Simulation summary

crystal	space group	case	experiment	functional	remark	result
B2 CoZr	Pm-3m	-	-	r²SCAN	not the ground state	net spin moment 0.50 Bohr magnetons per atom
KCa$_2$InCl$_6$	R3	-	-	PET-MAD-S 1.6 (machine-learned potential)	without LO-TO splitting	highest phonon wavenumber at q = 0 (without LO–TO splitting) 257 cm^-1
SrCaZn2Cl8	I-4	-	-	optB88-vdW	-	CBM effective mass 0.40 m_0
Ag2SiSe3	P21/c	-	-	SevenNet-0 (machine-learned potential)	without LO-TO splitting	highest phonon wavenumber at q = 0 (without LO–TO splitting) 420 cm^-1
YPdHgGe2	I-4m2	-	-	r²SCAN	without LO-TO splitting	highest phonon wavenumber at q = 0 (without LO–TO splitting) 278 cm^-1
Pb2BiNbO6	C2/m	-	-	LDA	-	harmonic mean of the directional hole effective masses 0.493 m_0
Fe$_9$Ge	C2/m	at 5 GPa	-	HSE	-	calculated band gap 0.00 eV
face-centered tetragonal indium	-	-1% uniaxial strain along [001]	-	GGA-PBEsol	-	product of resistivity and electron mean free path in the ab plane 7.048 10⁻¹⁶ Ω m²; ρλ along the c-axis 6.595 10⁻¹⁶ Ω m²
NaGaSnO$_4$	I$\bar{4}$	-	-	GGA-PBEsol	-	bulk modulus K 40 GPa
Pd$_3$IrGeSi$_3$	R3	-	-	PET-OMat-S (machine-learned potential)	without LO-TO splitting	highest phonon wavenumber at q = 0 (without LO–TO splitting) 261 cm^-1
Sc2YAlN4	P3m1	-	-	LDA+SOC	-	frequency of the lowest Γ-point optical mode (negative values denote imaginary frequencies) 136.0 cm^-1
Cu5In	C2/m	-3% biaxial strain in the (001) plane	-	GGA-PBEsol	-	calculated band gap 0.00 eV
Li7Zn	Fm-3m	-	-	PET-OMAD-S (machine-learned potential)	-	bulk modulus K 20 GPa
MgPt$_2$In	I4/mmm	-	-	HSE	without LO-TO splitting	highest phonon wavenumber at q = 0 (without LO–TO splitting) 287 cm^-1
SrAg$_4$P$_2$	R$\bar{3}$m	-	-	HISS	doubtful	calculated band gap 0.21 eV
Au$_2$ZnSiSe$_4$	I$\bar{4}$	-	-	GGA-PBEsol	-	atomic volume 23.3 Å³ per atom
Ni$_2$CuIn	Pmmm	-	-	MS-B86bl	-	atomic volume 13.0 Å³ per atom
Sn$_2$PtS$_4$Se$_2$	C2/m	-	-	PET-OMat-S+D3(BJ) (machine-learned potential)	-	VRH shear modulus G 24.63 GPa; Young's modulus (Voigt–Reuss–Hill average) 62.05 GPa; Poisson's ratio (Hill) 0.260
KInO2	R-3m	on the lattice of KLuO2	-	HSE	-	frequency of the lowest Γ-point optical mode (negative values denote imaginary frequencies) 97.79 cm^-1
YCuNiB$_2$C	I$\bar{4}$m2	-	-	LDA	-	atomic volume 10.6 Å³ per atom
RbAgC$_2$	P4/mmm	-	highest zone-centre phonon 1961 cm⁻¹ (powder, Raman)	LDA	without LO-TO splitting	highest phonon wavenumber at q = 0 (without LO–TO splitting) 1998 cm^-1
TiIr$_3$	P6$_3$/mmc	-	-	r²SCAN	-	density of states N(E) averaged over approximately E$_F$ ± 0.2 eV 0.748 states/eV per atom
FrCsPb$_2$F$_6$	Fm$\bar{3}$m	-2.4% biaxial strain in the (111) plane, other dimensions held	-	HSE	-	frequency of the lowest Γ-point optical mode (negative values denote imaginary frequencies) -72.58 cm^-1
SrZnInCd$_2$	C2	-	-	GGA-PBEsol	-	density of states N(E) averaged over approximately E$_F$ ± 0.4 eV 0.465 states/eV per atom; max. Γ phonon freq. (computed cell) 191.7 cm^-1